At the PBEsol level, the (100) surface of RuB2 in Pmmn (10.0 Å film) shows a calculated bandgap energy of 0.00 eV. In experiments on bulk RuB2 (orthorhombic layered, puckered boron honeycomb, Pmmn), the band gap is 0 eV (metallic, no gap).
At the r2SCAN level, a neutral vacancy on the Zn sublattice (site 1 of 2) in Ca₅Zn₂Sb in Fmmm (32-atom simulation cell) shows a density of states within about 0.4 eV of the Fermi energy of 0.788 states/eV per atom.
According to HSE06, Zn₂CdHgTeSe₃ in Cm has a ΔEf of -0.63 eV per atom.
According to HSE06, Ag₂InGaTe₄ in I4̄2m has an average electron effective mass of 0.07 m_0.
At the PET-OMAD-S (machine-learned potential) level, a neutral C vacancy in Ti4AuGaC2 in P-6m2 (32-atom cell, from the pure elements) shows a defect formation energy of 2.92 eV.
At the LAK level, CsLi₂H₆N₃ in Cmcm shows a calculated largest Eg near the Fermi energy of 2.841 eV and a calculated energy gap between occupied and unoccupied states of 2.841 eV.
According to r²SCAN+SOC, CsRb₂MgBr₅ in Immm has an average electron effective mass of 0.37 m_0.
At the PET-OMat-S (machine-learned potential) level, a (110)-oriented surface of Pt₅Al in P4/mmm (thickness t = 5.9 Å) shows a γ_surf of 1.72 J/m2.
At the HSE06 level, a (100)-oriented surface of Sr₂Ca₂Mg in I4/mmm (thickness t = 8.3 Å) (remark: doubtful: it includes the strain energy of another functional's geometry) shows a γ_surf of 0.50 J/m2.
According to r2SCAN, a (100)-oriented surface of Hf₂MoPtSi₂ in Pmn2₁ (thickness t = 11.1 Å) has a work function Φ of 4.03 eV.
According to r²SCAN+rVV10, a neutral vacancy on the Te sublattice (site 2 of 4) in rhombohedral GST-427 (52-atom simulation cell) has an average outward displacement of the defect's nearest neighbors of -0.216 angstrom and a maximum displacement of a host atom from its unrelaxed position of 0.236 angstrom.
At the r²SCAN0 level, an As-on-S substitution (5-fold site) in LaAuS₂ in Pbcm (site fraction 1/16) (remark: doubtful) shows a calculated largest Eg near the Fermi energy of 1.426 eV.
According to r²SCAN+D3(BJ), a (001)-oriented surface of Sc₆Ru₅Sn in Immm (thickness t = 20.3 Å) has a γ_surf of 2.59 J/m2.
According to SevenNet-l3i5 (machine-learned potential), a neutral vacancy on the Sb sublattice (site 1 of 2) in CdSbO₃ in R3 (30-site supercell, all Δμ = 0 relative to the elemental phases) has a defect formation energy of 1.85 eV.
According to MACE-MPA-0 (machine-learned potential), neutral P on the Si site in Nb₅Si₂P in Fmmm (32-site supercell, all Δμ = 0 relative to the elemental phases) has a defect formation energy of -0.43 eV.
According to MACE-MPA-0 (machine-learned potential), a Mg-on-Ti substitution in TiWMn₄ in F4̄3m (site fraction 1/4) has a substitution energy of 1.39 eV.
According to HSE06, a Cu-on-Ni substitution (site 1 of 8) in MnFe₃Co₄Ni₈ in Pmm2 (12.5% Cu doping) has a density of states within about 0.4 eV of the Fermi energy of 0.278 states/eV per atom, a spin polarization near the Fermi level of -32.89 %, a total magnetization of the cell of 26.6 μ_B and a largest local magnetic moment (spin contribution) of 4.018 μ_B.
At the SevenNet-l3i5 (machine-learned potential) level, Pb₂SnSTe₂ in P3̄m1 shows a Voigt–Reuss–Hill shear modulus of 20.90 GPa, a polycrystalline Young's modulus (Hill) of 53.64 GPa, a C11 of 66.87 GPa, a C12 of 24.16 GPa, a C13 of 32.57 GPa and a C33 of 59.20 GPa.
At the r²SCAN+D3(BJ)-ATM level, LaIr₂Al₃ in Cmcm shows a ΔEf of -0.92 eV per atom.
According to HSE06, a neutral vacancy on the Sn sublattice (site 2 of 4) in Sn₂Ge₅ in P1 (28-site supercell, μ_Sn at the Sn-rich limit) (remark: doubtful: it includes the strain energy of another functional's geometry) has a defect formation energy of 2.90 eV.
At the PBEsol level, a neutral Br vacancy in H4MnO2Br2 in C2/m (36-atom cell, from the pure elements) (remark: not the ground state) shows a defect formation energy of 3.22 eV.
According to PBEsol, the (110) surface of PtNi2CuAl2 in P4mm (6.2 Å film) has a γ_surf of 1.71 J/m2.
According to r²SCAN+D3(BJ), a two-dimensional (2D) nanosheet of WMoS₂Se₂ in Pmc2₁ (layer number N = 1) has an IP of 5.67 eV.
At the HSE06 level, a S-on-Se substitution (site 1 of 2) in Nb₂MoSe₂Te₄ in P3m1 (site fraction 1/8) (remark: doubtful: the cells may differ in a second way, such as a distortion that only some of them made, so their differences needn't come from the stated change) shows a density of states within about 0.4 eV of the Fermi energy of 0.471 states/eV per atom.
At the mBEEF level, a (100)-oriented surface of InGaWO₆ in P4̄2₁m (thickness t = 4.7 Å) shows an IP of 8.01 eV.
At the r²SCAN+rVV10 level, a Nb-on-vanadium substitution in Ti₃VC₂P₂ in P3m1 (site fraction 1/4) shows a substitution energy of -0.14 eV.
At the PET-OMat-S (machine-learned potential) level, a Te-on-S substitution in ScInS₂ in P6₃/mmc (site fraction 1/16) shows a substitution energy of 1.05 eV.
According to PBEsol, CdZrBi in P4/nmm has a mean atomic volume of 24.2 Å³ per atom.
At the r²SCAN+SOC level, a Sn-on-Mg substitution in Mg₂LaPt₂ in P2/m (site fraction 1/12) shows a density of states within about 0.4 eV of the Fermi energy of 0.508 states/eV per atom.
At the HISS level, KCO2H in Cmcm shows a calculated bandgap energy of 6.98 eV.
At the optB88-vdW level, Ga₆PSb₅ in Pm shows a density of states within about 0.4 eV of the Fermi energy of 0.057 states/eV per atom.
At the r²SCAN+D3(BJ)-ATM level, a (112̄0)-oriented surface of Zr₃VIn₂C₂ in P3m1 (thickness t = 4.9 Å) shows a work function Φ of 3.53 eV.